orthorhombic Hg₂SiO₄ (space group No. 70), 2D sheet, 2-layer-thick film by PBE+D3 → calculated band gap 2.73 eV
hexagonal Pt₂Si(10-10) surface (space group No. 189), 22.5 Å thick film by r2SCAN+rVV10 → calculated band gap 0.00 eV
monoclinic ordered CdSe₀.₅Te₀.₅ (space group No. 8) by vdW-DF-C09 → calculated band gap 0.24 eV
trigonal Al₂CS(11-20) surface (space group No. 156), 3.4 Å thick film by GGA-PBE → calculated band gap 1.85 eV
tetragonal HfSiO₄(110) surface (space group No. 141), 4.7 Å thick film by HSE06@PBE → calculated band gap 5.81 eV; vs measured: bulk HfSiO4 (amorphous): band gap = 6.0 eV
cubic ZnTe (space group No. 216) by HSE → calculated band gap 2.07 eV; vs measured: band gap = 2.26 eV
Zr2CSn MAX phase (space group P63/mmc), (11-20) surface, 6.7 Å film by GGA-PBEsol → calculated band gap 0.00 eV
hexagonal YSeH(11-20) surface (space group No. 187), 5.7 Å thick film by GGA-PBE → calculated band gap 1.22 eV
Ca3Hg3AsP2 (space group P-62m) by revPBE → calculated band gap 0.00 eV
TiCdBr₃Cl₃, 2D sheet by GGA-PBE → calculated band gap 1.71 eV
Si2CO2 (space group I-4m2) by HSE06@PBE → calculated band gap 3.94 eV
CaCd2P2 (space group P-3m1) by HSE → calculated band gap 1.64 eV; vs measured: band gap = 1.58 eV (powder, photoluminescence)